polar orthorhombic (Pca21) ZrO₂ with Ba on 3.12% of the cation sites and compensating vacancies on 1.56% of the O sites, (001) growth plane, -3% biaxial strain, disorder represented by a single quasi-random Zr₃₁BaO₆₃ supercell by r2SCAN (remark: not checked against measurements) => a lattice parameter 5.149 Å, lattice constant b 4.922 Å, lattice constant c 5.229 Å
CrB-type GeY [Cmcm, no. 63], c < a < b setting by r2SCAN => unit-cell parameter a 4.285 Å, lattice parameter b 10.728 Å, lattice parameter c 3.956 Å; vs observed: a = 4.262, b = 10.694, c = 3.941 Å (powder, diffraction, on the paper's own axes)
layered hexagonal AlN co-doped with 12.5 cat% Zn and 12.5 cat% Zr, held flat, fully relaxed, single Al₃₆Zn₆Zr₆N₄₈ SQS by r2SCAN+rVV10 (remark: not checked against measurements) => a lattice parameter 3.364 Å, lattice constant c 4.314 Å
GaN (wurtzite), Sc content 66.7% of cation sites, fully relaxed, single Sc₃₂Ga₁₆N₄₈ SQS by r2SCAN => a lattice parameter 3.550 Å, lattice constant c 4.672 Å
zinc blende AlN with Sc on 66.7% of the cation sites, stress-free, one quasi-random Sc32Al16N48 cell by LDA => a lattice parameter 4.649 Å
ZnO (wurtzite), Mg content 50% of cation sites, (0001) growth plane, -1% biaxial strain, disorder represented by a single quasi-random Zn₂₄Mg₂₄O₄₈ supercell by LDA (remark: not checked against measurements) => a lattice parameter 3.183 Å, lattice constant c 5.150 Å
CuAu-type InMg by PBEsol => unit-cell parameter a 3.2166 Å, lattice parameter c 4.343 Å; vs observed: a = 3.24, c = 4.38 Å (L1_0 (AuCu type))
polar orthorhombic (Pca21) HfO₂ with Lu on 18.8% of the cation sites and compensating vacancies on 4.69% of the O sites, fully relaxed, single Hf₂₆Lu₆O₆₁ SQS by r2SCAN+rVV10 (remark: not checked against measurements; the polar phase is strongly distorted; a more distorted form of the stress-free polar phase is lower) => a lattice parameter 5.193 Å, lattice constant b 5.068 Å, lattice constant c 5.114 Å
RP Ba₃Hf₂O₇, (001) film, 0% epitaxial strain, I4/mmm phase, ideal RP cell axes, a ≤ b by PBEsol (remark: not checked against measurements) => unit cell parameter a 4.156 Å, lattice parameter b 4.156 Å, lattice parameter c 21.627 Å, unit-cell volume per formula unit (V/Z) 186.81 Å^3, mean angle subtended at a shared anion by adjacent octahedral cations 178.9 °
AlN in the NaCl (B1) structure containing 16.7% scandium on the metal sites, fully relaxed, single Al₄₀Sc₈N₄₈ SQS by r2SCAN+rVV10 => a lattice parameter 4.127 Å
tetragonal dititanium nitride [P4₂/mnm, no. 136] by r2SCAN => unit-cell parameter a 4.943 Å, lattice parameter c 3.028 Å; vs observed: a = 4.94, c = 3.03 Å (ε, tetragonal)
Y2Ru3Ge5 [Ibam], axes c < a < b by r2SCAN => unit-cell parameter a 9.821 Å, lattice parameter b 12.410 Å, lattice parameter c 5.753 Å
tetragonal CoPPd [P4/nmm, no. 129] by r2SCAN => unit-cell parameter a 3.585 Å, lattice parameter c 5.798 Å
polar orthorhombic (Pca21) HfO₂ with Ca on 3.12% of the cation sites and compensating vacancies on 1.56% of the O sites, (111) growth plane, -2% biaxial strain, disorder represented by a single quasi-random Hf₃₁CaO₆₃ supercell by r2SCAN+rVV10 (remark: not checked against measurements) => a lattice parameter 5.190 Å, lattice constant b 4.988 Å, lattice constant c 5.031 Å
wurtzite AlN with Ti on 2.08% of the cation sites and C on 2.08% of the anion sites, fully relaxed, single Al₄₇TiCN₄₇ SQS by PBEsol (remark: not checked against measurements) => a lattice parameter 3.122 Å, lattice constant c 4.981 Å
GaN in the NaCl (B1) structure containing 8.33% lutetium on the metal sites, fully relaxed, single Ga₄₄Lu₄N₄₈ SQS by r2SCAN (remark: not checked against measurements) => a lattice parameter 4.274 Å
cubic AlAu₂Ti [Fm-3m, no. 225] by RPBE (remark: the lattice has imaginary phonons at 295 K in one or more functionals) => unit-cell parameter a 6.5081 Å
Al-doped rutile TiO₂ with 2 Al replacing Ti and 1 O vacancy per 16 formula units, lowest-energy config. found, fully strained (101) epi film on MoO₂, SG P1, ideal rutile a, b, c axes by r2SCAN+rVV10 (remark: not checked against measurements; the rutile cell can't hold a distortion that may lower it; for one orientation of the dopants) => unit cell parameter a 4.622 Å, lattice parameter b 4.848 Å, lattice parameter c 2.910 Å, unit-cell volume per formula unit (V/Z) 32.55 Å^3, maximum angular distortion of the unit cell from 90° 3.0 °
Al₀.₆₇Sc₀.₃₃N in the NaCl (B1) structure containing 4.17% boron on the metal sites, fully relaxed, single Al₃₀Sc₁₆B₂N₄₈ SQS by r2SCAN+rVV10 (remark: not checked against measurements) => a lattice parameter 4.221 Å
AlN (wurtzite), B content 16.7% of cation sites, (0001) growth plane, 0% biaxial strain, disorder represented by a single quasi-random Al₄₀B₈N₄₈ supercell by r2SCAN (remark: not checked against measurements) => a lattice parameter 3.022 Å, lattice constant c 4.849 Å
wurtzite AlN with Si on 6.25% of the cation sites and compensating vacancies on 2.08% of the cation sites, (0001) film at -2% biaxial strain, one quasi-random Al44Si3N48 cell by r2SCAN+rVV10 (remark: not checked against measurements) => a lattice parameter 3.033 Å, lattice constant c 5.018 Å
hcp calcium [P6₃/mmc, no. 194] by r2SCAN => unit-cell parameter a 3.9343 Å, lattice parameter c 6.4772 Å; vs observed: a = 3.95, c = 6.47 Å (γ, hcp, high-temperature phase)
(001)-oriented SrTiO₃/BaTiO₃ perovskite superlattice, 1 and 3 cation planes in turn, stress-free, space group Cm, pseudocubic axes a ≤ b by r2SCAN+rVV10 (remark: not checked against measurements) => unit cell parameter a 3.975 Å, lattice parameter b 3.975 Å, lattice parameter c 3.983 Å, unit-cell volume per formula unit (V/Z) 62.95 Å^3, mean angle subtended at a shared anion by adjacent octahedral cations 173.0 °, maximum angular distortion of the unit cell from 90° 0.1 °
perovskite KTaO3, (001) film at +3% biaxial strain, space group Amm2, pseudocubic axes a ≤ b by LDA (remark: not checked against measurements) => unit cell parameter a 4.076 Å, lattice parameter b 4.076 Å, lattice parameter c 3.901 Å, unit-cell volume per formula unit (V/Z) 64.81 Å^3, mean angle subtended at a shared anion by adjacent octahedral cations 172.4 °